* Co2Si (Pnma): MACE-MPA-0 (machine-learned potential) atomic volume 11 Å³/atom; vs expt.: volume = 10.89 Å³/atom (diffraction)
* rock salt SmO, under 3 GPa pressure: DFT-PBE atomic volume 16 Å³/atom; vs expt.: SmO (Fm-3m) at ambient pressure: volume = 15.52 Å³/atom (diffraction)
* Zr2MoRu3Si3 (Amm2), under uniaxial strain of -2% in the [100] direction: DFT-r2SCAN atomic volume 15 Å³/atom
* B20 RuSi: PET-OMat-S (machine-learned potential) atomic volume 13 Å³/atom
* zinc-blende BP (F-43m), +1.5% biaxial strain in the (001) plane: DFT-PBE atomic volume 12 Å³/atom; vs expt.: unstrained BP (F-43m): volume = 11.77 Å³/atom (diffraction)
* ordered MnS0.5Te0.5 (R-3m), under uniaxial strain of +1.2% in the [0001] direction: DFT-PBEsol atomic volume 18 Å³/atom
* FeNi (R-3m): DFT (LDA) atomic volume 10 Å³/atom; vs expt.: FeNi (P4/mmm): volume = 11.49 Å³/atom (diffraction)
* PtGe (P63/mmc): DFT-r2SCAN atomic volume 17 Å³/atom; vs expt.: PtGe (Pnma): volume = 16.08 Å³/atom (diffraction)
* Ga7Te10 (R32), under biaxial strain of +1% in the (0001) plane: DFT-PBE atomic volume 34 Å³/atom; vs expt.: unstrained Ga7Te10 (R32): volume = 31.10 Å³/atom (diffraction)
* KSb2 (Fd-3m): MACE-MPA-0 (machine-learned potential) atomic volume 32 Å³/atom
* MoReS4 (P-6m2): PBE+D3(BJ) atomic volume 17 Å³/atom
* ordered InP0.25Sb0.75 (Pmm2): DFT-r2SCAN atomic volume 33 Å³/atom